DFT results

- Sr2CrMoO6 (space group No. 87): r2SCAN meta-GGA largest local moment 2.19 μ_B, saturation magnetic polarisation J_s 0.20 T, Fermi-level spin polarization magnitude 100 %, energy gain of the FM state over the most stable alternative spin configuration 128 meV per magnetic atom
- Ba2FeNbO6 (space group No. 225): r2SCAN meta-GGA largest local moment 3.95 μ_B, saturation magnetic polarisation J_s 0.00 T, energy gain of the FM state over the most stable alternative spin configuration -32 meV per magnetic atom
- MnSiF6 (space group No. 148): r2SCAN meta-GGA largest local moment 4.28 μ_B, saturation magnetic polarisation J_s 0.00 T, energy gain of the FM state over the most stable alternative spin configuration -1 meV per magnetic atom
- Ti3Ge2 (space group No. 127): r2SCAN meta-GGA (remark: the magnetic order is undecided) largest local moment 0.37 μ_B, saturation magnetic polarisation J_s 0.00 T, Fermi-level spin polarization magnitude 0.00 %, energy gain of the FM state over the most stable alternative spin configuration -3 meV per magnetic atom
- Mg16RhSn15O48 (space group No. 146): r²SCANh (remark: the magnetic order is undecided) largest local moment 0.60 μ_B, saturation magnetic polarisation J_s 0.01 T
- YMn4Si2 (space group No. 65): r2SCAN meta-GGA largest local moment 3.45 μ_B, saturation magnetic polarisation J_s 0.00 T, Fermi-level spin polarization magnitude 0.00 %
- K2TaNiSe4 (space group No. 15): r²SCAN+rVV10 (remark: the magnetic order is undecided) largest local moment 0.85 μ_B, saturation magnetic polarisation J_s 0.05 T, energy gain of the FM state over the most stable alternative spin configuration 0.0 meV per magnetic atom
- LaMn3Rh4O12 (space group R-3): HSE06 hybrid DFT largest local moment 3.32 μ_B, saturation magnetic polarisation J_s 0.00 T, energy gain of the FM state over the most stable alternative spin configuration -11.6 meV per magnetic atom
- Ni(ClO4)2 (space group No. 148): rev-vdW-DF2 (remark: the magnetic order is undecided) largest local moment 1.57 μ_B, saturation magnetic polarisation J_s 0.16 T, energy gain of the FM state over the most stable alternative spin configuration 0.0 meV per magnetic atom
- NaFeSnO4 (space group No. 62): r²SCAN+U largest local moment 3.97 μ_B, saturation magnetic polarisation J_s 0.00 T, energy gain of the FM state over the most stable alternative spin configuration -2 meV per magnetic atom
- Y7Al24MoO48 (space group No. 5): r2SCAN meta-GGA (remark: the magnetic order is undecided) largest local moment 1.74 μ_B, saturation magnetic polarisation J_s 0.04 T, energy gain of the FM state over the most stable alternative spin configuration 0.0 meV per magnetic atom
- CuGa7Si8O28 (space group P1): r2SCAN meta-GGA largest local moment 1.01 μ_B, saturation magnetic polarisation J_s 0.00 T, energy gain of the FM state over the most stable alternative spin configuration -6 meV per magnetic atom
- SrRhTeO6 (space group No. 149): r2SCAN meta-GGA (remark: the magnetic order is undecided) largest local moment 0.51 μ_B, saturation magnetic polarisation J_s 0.09 T, energy gain of the FM state over the most stable alternative spin configuration 0.0 meV per magnetic atom
- HfWO4 (space group No. 65): r2SCAN meta-GGA (remark: the magnetic order is undecided) largest local moment 0.94 μ_B, saturation magnetic polarisation J_s 0.32 T, Fermi-level spin polarization magnitude 100 %, energy gain of the FM state over the most stable alternative spin configuration -2 meV per magnetic atom
- YMoN2 (space group No. 13): r2SCAN meta-GGA largest local moment 1.11 μ_B, saturation magnetic polarisation J_s 0.00 T, energy gain of the FM state over the most stable alternative spin configuration -132 meV per magnetic atom
- La3Cr2N6 (space group No. 139): r2SCAN meta-GGA largest local moment 1.23 μ_B, saturation magnetic polarisation J_s 0.00 T, Fermi-level spin polarization magnitude 0.00 %
- LaMnSbO6 (space group No. 149): r²SCAN+U largest local moment 2.63 μ_B, saturation magnetic polarisation J_s 0.00 T, energy gain of the FM state over the most stable alternative spin configuration -2 meV per magnetic atom
- CeGa2 (space group No. 191): r2SCAN meta-GGA largest local moment 0.94 μ_B, saturation magnetic polarisation J_s 0.18 T, Fermi-level spin polarization magnitude 64 %, energy gain of the FM state over the most stable alternative spin configuration 5 meV per magnetic atom [experiment: saturation moment per atom = 0.4667 μB]
- Fe2CoGa (space group No. 216): r2SCAN meta-GGA largest local moment 2.79 μ_B, saturation magnetic polarisation J_s 1.59 T, Fermi-level spin polarization magnitude 51 %, energy gain of the FM state over the most stable alternative spin configuration 104 meV per magnetic atom [experiment: Fe2CoGa (L2_1, Fm-3m): saturation moment per atom = 1.27 μB]
- Ge7AsF32 (space group I-43m): optB86b-vdW (remark: the magnetic order is undecided) largest local moment 0.15 μ_B, saturation magnetic polarisation J_s 0.02 T
- NiVTe2 (space group P-3m1): r²SCAN+rVV10 (remark: the magnetic order is undecided) largest local moment 2.41 μ_B, saturation magnetic polarisation J_s 0.00 T, Fermi-level spin polarization magnitude 0.00 %
- Y8ReSi7O28 (space group No. 1): r2SCAN meta-GGA (remark: the magnetic order is undecided) largest local moment 0.38 μ_B, saturation magnetic polarisation J_s 0.02 T, energy gain of the FM state over the most stable alternative spin configuration 0.0 meV per magnetic atom
- Ce2Te3 (space group No. 62): r2SCAN meta-GGA (remark: the magnetic order is undecided) largest local moment 1.05 μ_B, saturation magnetic polarisation J_s 0.00 T, energy gain of the FM state over the most stable alternative spin configuration -1 meV per magnetic atom
- Cr5Ga (space group P-3m1): r2SCAN meta-GGA largest local moment 2.61 μ_B, saturation magnetic polarisation J_s 0.44 T, Fermi-level spin polarization magnitude 100 %
- LiBa4CaSi8B4O28 (space group No. 42): DFT (PBEsol) (remark: the magnetic order is undecided) largest local moment 0.15 μ_B, saturation magnetic polarisation J_s 0.02 T, Fermi-level spin polarization magnitude 54 %
- CrHf4N5 (space group No. 166): r2SCAN meta-GGA largest local moment 2.19 μ_B, saturation magnetic polarisation J_s 0.25 T, Fermi-level spin polarization magnitude 16 %, energy gain of the FM state over the most stable alternative spin configuration 4 meV per magnetic atom
- Li2BaMnV2O8 (space group No. 147): r²SCAN+U (remark: the magnetic order is undecided) largest local moment 4.22 μ_B, saturation magnetic polarisation J_s 0.00 T, energy gain of the FM state over the most stable alternative spin configuration 0.0 meV per magnetic atom
- Nb15VN20 (space group Cm): r2SCAN meta-GGA largest local moment 1.16 μ_B, saturation magnetic polarisation J_s 0.00 T, Fermi-level spin polarization magnitude 0.00 %, energy gain of the FM state over the most stable alternative spin configuration -23 meV per magnetic atom
- YHf15Ti16Al16 (space group No. 164): r2SCAN meta-GGA largest local moment 0.54 μ_B, saturation magnetic polarisation J_s 0.00 T, Fermi-level spin polarization magnitude 0.00 %, energy gain of the FM state over the most stable alternative spin configuration -4 meV per magnetic atom
- V2WO6 (space group P42/mnm): r²SCAN+U largest local moment 1.51 μ_B, saturation magnetic polarisation J_s 0.00 T, energy gain of the FM state over the most stable alternative spin configuration -20 meV per magnetic atom [experiment: ordered moment = 0.9 μB (for V, neutron powder diffraction)]
- Eu2Mo2O7 (space group No. 227): r2SCAN meta-GGA largest local moment 6.28 μ_B, saturation magnetic polarisation J_s 1.31 T, Fermi-level spin polarization magnitude 100 %, energy gain of the FM state over the most stable alternative spin configuration 8 meV per magnetic atom
- Ta2Ni3Ru3 (space group No. 47): r2SCAN meta-GGA (remark: the magnetic order is undecided) largest local moment 0.16 μ_B, saturation magnetic polarisation J_s 0.05 T, Fermi-level spin polarization magnitude 0.00 %, energy gain of the FM state over the most stable alternative spin configuration 1 meV per magnetic atom